- Cs3As (space group Fm-3m): PET-OMAD-S (machine-learned potential) lowest zone-centre optic mode frequency (negative when imaginary) 51.59 1/cm
- Al₂InSc₂N₅ (space group No. 166), at 12 GPa: r2SCAN computed bandgap 1.24 eV
- CoCsS₂ (space group No. 71), -1.2% [001] uniaxial strain: r2SCAN magnetic moment per atom 0.95 μB/atom
- Mg₄Si₃GeN₈ (space group No. 1), +2.4% [010] uniaxial strain: r2SCAN atomic volume 11.0 Å3/atom
- V₂MgO₅ (space group No. 63): CHGNet 0.3.0 (machine-learned potential) atomic volume 13.3 Å3/atom
- ZnMgO₂ (space group No. 123), +1% [110] uniaxial strain: evGW0@r2SCAN computed min. direct gap 5.260 eV [observed: ZnMgO2 (alloy, P63mc): band gap = 4.5 eV (film)]
- Li4Ag4SeS3 (space group Cm): PBEsol harmonic average of the effective mass of holes over crystal directions 0.297 m₀, arithmetic mean of the Voigt and Reuss shear moduli 19.51 GPa, Hill-averaged Young's modulus 51.90 GPa, maximum zone-centre phonon frequency ω_max of the modelled cell 415.0 1/cm, mixing energy relative to LiAgS and LiAgSe in the Pmn21 structure 1.650 meV atom⁻¹, Poisson's ratio (Voigt–Reuss–Hill average) 0.330
- MoWSi₂ (space group No. 187): PET-OMAD-S (machine-learned potential) (remark: without LO-TO splitting) top zone-centre optical mode 449 1/cm
- ZnCd₂Te₃ (space group No. 156), (0001) in-plane biaxial strain of -0.5%: HSE06 computed min. direct gap 1.549 eV, E(ε) − E(0) 0.402 meV atom⁻¹, average in-plane stress (tensile positive) -0.388 GPa
- GaMn (space group No. 198): PET-OMat-S (machine-learned potential) (remark: without LO-TO splitting) top zone-centre optical mode 263 1/cm
- Sc₃LaS₄ (space group No. 221), (001) in-plane biaxial strain of -0.75%: WC density of electronic states g(E) within roughly 0.2 eV on either side of the Fermi level 0.547 states/eV per atom, E(ε) − E(0) 1.891 meV atom⁻¹, average in-plane stress (tensile positive) -2.061 GPa
- VTiGe₄ (space group No. 22): HSE06 bulk modulus K 140 GPa
- La₂SrSe₂F₄ (space group No. 139): PBEsol (remark: doubtful) average high-frequency dielectric constant 5.147, polarization-averaged long-wavelength refractive index 2.269
- AlInP₂ (space group No. 115), at 1.5 GPa: GFN1-xTB (tight binding) atomic volume 23.3 Å3/atom
- Al₂NiNb (space group No. 59): PBEsol (remark: without LO-TO splitting) top zone-centre optical mode 423 1/cm
- 6H-ZnS (space group P63mc), at 4.5 GPa: SCAN+rVV10 (remark: doubtful: the cell isn't fully relaxed) atomic volume 18.3 Å3/atom [observed: ZnS (4-layer polytype, P63mc) at ambient pressure: volume = 19.81 Å³/atom (diffraction)]
- PdRuTi₄ (space group No. 123), (001) in-plane biaxial strain of -3%: MS-PBEl atomic volume 15.3 Å3/atom
- Ti3Si5C8 (space group P3m1): PBEsol Debye temperature Θ_D from the average sound velocity 720.3 K
- La5YAu4Li2 (space group I4mm): PBEsol atomic volume 26.1 Å3/atom
- HfLa₂MgO₆ (space group No. 12): rVV10 (remark: doubtful) harmonic average of the effective mass of holes over crystal directions 2.138 m₀
- InCaP (space group No. 156): BLYP+D3 lowest zone-centre optic mode frequency (negative when imaginary) 121.3 1/cm
- Sr2CdAsSb (space group Cmc21), +0.5% biaxial strain in the (010) plane: PBEsol E(ε) − E(0) 0.381 meV atom⁻¹, average in-plane stress (tensile positive) 0.401 GPa
- TiWSe₃Te (space group No. 156), (0001) in-plane biaxial strain of -4.5%: optB88-vdW density of electronic states g(E) within roughly 0.4 eV on either side of the Fermi level 0.452 states/eV per atom
- TaNb3Ni2 (space group Amm2), -2.4% biaxial strain in the (100) plane: r2SCAN lowest zone-centre optic mode frequency (negative when imaginary) 118.1 1/cm